We ran PET-OMat-S (machine-learned potential) on RuCoNi2Si8 (space group R-3m) and found that its formation enthalpy is -0.38 eV/atom.
We ran r2SCAN on ordered MoSe0.5Te1.5 (space group Pmm2) (remark: doubtful: it includes the strain energy of another functional's geometry) and found that its formation enthalpy is -0.41 eV/atom.
When NiRu3Si8 (space group Pm-3m) is calculated with PBE, the formation enthalpy is -0.30 eV/atom.
When In2ScGaAl4N8 (space group Cm) is calculated with PBEsol (remark: doubtful: it includes the strain energy of another functional's geometry), the formation enthalpy is -0.92 eV/atom.
When potassium hexachlorotungstate(IV) (space group Fm-3m) is calculated with SevenNet-l3i5 (machine-learned potential), the formation enthalpy is -1.41 eV/atom. Experimentally, it has a formation enthalpy of -1380 kJ/mol (single crystal, 298 K).
We ran r2SCAN on Ga6P3Sb2As (space group C2) and found that its formation enthalpy is -0.36 eV/atom.
We ran PBE on Cs2H2SeSO8 (space group Pc) (remark: doubtful: it includes the strain energy of another functional's geometry) and found that its formation enthalpy is -1.34 eV/atom.
We ran MACE-MPA-0 (machine-learned potential) on ordered ScGa0.5Al0.5O3 (space group R3) and found that its formation enthalpy is -3.09 eV/atom.
We ran LDA on ordered Sn1.5Si1.5N4 (space group Pm) and found that its formation enthalpy is -0.71 eV/atom.
When Ga4AlZn3 (space group Imm2) is calculated with PET-MAD-S 1.6 (machine-learned potential), the formation enthalpy is 0.05 eV/atom.
We ran PBEsol on an isolated sheet of ordered In0.5Ga0.5Se (space group R3m) (1 monolayer) (remark: doubtful: it includes the strain energy of another functional's geometry) and found that its formation enthalpy is -0.49 eV/atom.
When MgAl2H8 (space group P-3m1) is calculated with LDA, the formation enthalpy is -0.14 eV/atom. Experiment gives it a formation enthalpy of -70.6 kJ/mol, or -0.06652 eV/atom (powder, 298.15 K, calorimetry).